Calculated properties

Crystal	Symmetry	System	Theory	Theoretical smallest direct gap [eV]	experiment
O1-NiO2	-	[1-100]–[0001] shear strain: +1.2%	TM	1.434	-
RhRbCs2Cl6	Fm-3m	-	TASK	2.255	-
Lu2Y2GaN5	R-3m	on the lattice of Lu2In2GaN5	HSE	1.971	-
scheelite NbLaO4	-	uniaxially strained by +3% along [001]	evGW0@PBEsol	6.697	NbLaO4 (C2/c): optical gap = 4.35 eV (from a fit that allows for excitons, at an unstated temperature, by diffuse reflectance, on a powder)
Mg5CaAs4	P-3m1	-3% biaxial strain parallel to (10-10)	LDA	1.293	-
ZnMg2As2	P3m1	-0.75% biaxial strain parallel to (0001)	AM05	0.716	-
ScSrBaAsO6	F-43m	-	DD-PBE0	5.586	-
Sr2SeF2	I4/mmm	-	vdW-DF-cx	3.335	-
AgMgRbTe2	I-4m2	uniaxially strained by +1% along [001]	QSGW	3.123	-
CdSn5S6	C2/m	-	HSE	0.732	-
InK2CsCl6	R3	+2% biaxial strain parallel to (0001), zero out-of-plane strain	HSE	5.275	-
BiCdTlCl6	P312	-	r2SCAN+SOC	3.048	-